DFT results

Pt₄Sb₄Zr₃ (space group No. 8) by DFT-r2SCAN => net moment 0.00 μB/atom
Cr₂GeTe₃ (space group No. 194) by r²SCAN+rVV10 => density 6.42 g/cm³, energy above competing phases 151 meV/atom, cohesive energy 3.41 eV/atom, states at Fermi level 0.27 per eV per atom
CrN₉Ta₁₇ (space group No. 8), double counting: following, bands: pbesol, kelvin: 600 by PBEsol+DMFT at 600 K, paramagnetic => paramagnet's gap by DMFT 0.0 eV, mass enhancement by DMFT 1.45, electronic heat capacity coefficient γ by DMFT, per formula unit 45.0 mJ/(mol K²), lasting local moment by DMFT 1.51 μB, instantaneous local moment by DMFT 2.49 μB
Cr₄P₃Sb₂ (space group No. 12) by r²SCAN+rVV10 => density 5.69 g/cm³, energy above competing phases 126 meV/atom, cohesive energy 3.77 eV/atom, states at Fermi level 0.55 per eV per atom
F₆LaRb₃ (space group No. 14) by PBE0 => volume 22.8 Å³/atom
Mn₃Na₂O₄ (space group No. 164) by r²SCAN+U => volume 13.3 Å³/atom
Al₄FeNaO₈(101̄) surface (space group No. 10) by r²SCAN+U => ionization energy 5.66 eV
La₂NiS₆Sn (space group No. 31) by r²SCAN+rVV10 => net moment 0.00 μB/atom
B₂Ni₅Si (space group No. 140) by the RPA on the bulk modulus (on r²SCAN's orbitals) => bulk modulus by the RPA 207 GPa
FeScMoO4 (space group Imma) by r²SCAN+U => volume 12.2 Å³/atom
C₂CuF₁₂Fe₂GeO₄ (space group No. 15) by r²SCAN+U+rVV10 => largest atomic moment 4.05 μB, magnetisation 0.37 T, lead of parallel spins over the best other order -63 meV per magnetic atom
monoclinic Co₃Se₄(201̄) surface by DFT-PBEsol => surface energy 0.32 J/m2
Al₂Ga₃N₅ (space group No. 5) by DFT-r2SCAN => theoretical least direct gap 3.16 eV; vs lab value: Al0.4Ga0.6N (alloy, wurtzite, P63mc): band gap 4.22 eV (film, 295 K, optical transmission)
AlFe₂MnO₁₂Y₄ (space group No. 14) by DFT-HSE06 => theoretical band gap 2.79 eV
GaSiTh (space group No. 115) by DFT-r2SCAN => shear modulus 48 GPa, Young's modulus 125 GPa
Ba₃RhSe₅ (space group No. 11), spin-restricted by DFT-r2SCAN => density 5.35 g/cm³, cohesive energy 4.38 eV/atom, states at Fermi level 0.521 per eV per atom
CMn₂Ti(001) surface (space group No. 139) by DFT-r2SCAN => surface energy 1.77 J/m2
FeInMg₃N₄ (space group No. 10) by DFT-r2SCAN => volume 12.1 Å³/atom
FeGeNi(001) surface (space group No. 63) by DFT-r2SCAN => surface energy 1.28 J/m2
BCMo (space group No. 186) by DFT-r2SCAN => volume 8.9 Å³/atom
Fe₄GaIr₃ (space group No. 166) by DFT-r2SCAN => energy of formation -0.23 eV/atom
Fe₃Mo₄Si₅ (space group No. 38) by DFT-r2SCAN => largest atomic moment 1.55 μB, magnetisation 0.00 T, size of the spin polarisation at Fermi level 0.00 %, lead of parallel spins over the best other order -11 meV per magnetic atom
Cd3ZnO4 (space group R-3m) by DFT-r2SCAN => net moment 0.00 μB/atom
As₂S₂Sr₅ (space group No. 14) by DFT-r2SCAN => energy of formation -1.82 eV/atom